CuAl4As3S2 (I-4m2) by r2SCAN+rVV10 => ΔE_f -0.72 eV/atom
Tl2TeCl6 (Fm-3m) by r²SCAN => B_0 18 GPa
Na2Tl10O5Cl2 (P2/m) by r2SCAN+rVV10 => theoretical density 8.39 g/cm^3, decomposition energy ΔE_d (compound minus competing phases) 51 meV/atom, cohesive energy of the solid 3.18 eV/atom
tetragonal Na3SbS4 (P-421c) by r²SCAN => mean atomic volume 23.3 Å³ per atom; vs expt.: volume 23.39 Å³/atom (diffraction)
MnFe2O2F4 (Pbcn) by r2SCAN+U+rVV10 => mean atomic volume 11.3 Å³ per atom
Sr2AuBrF2 (P4mm) by PBE => theoretical density 6.00 g/cm^3, decomposition energy ΔE_d (compound minus competing phases) 103 meV/atom, cohesive energy of the solid 4.26 eV/atom
SbSeBr (Pnma) by optB86b-vdW => ΔE_f -0.41 eV/atom
potassium titanium tantalum oxide (K4Ti2Ta2O11) (R-3m) by r2SCAN+U => mean atomic volume 14.5 Å³ per atom
iron nickel aluminum silicide (FeNi3Al2Si2) (P1) by r²SCAN => largest local moment 0.96 μB, lowest energy among non-FM spin configurations, referenced to FM -14 meV per magnetic atom
Au2TcBr6 (I4/m) by r2SCAN+rVV10 => ΔE_f -0.25 eV/atom
TiCl2F (P42/mmc) by r2SCAN+U+rVV10 => mean atomic volume 20.4 Å³ per atom
strontium zinc germanide (SrZn2Ge2) (P-3m1) by r²SCAN => magnetic moment per atom 0.00 μ_B/atom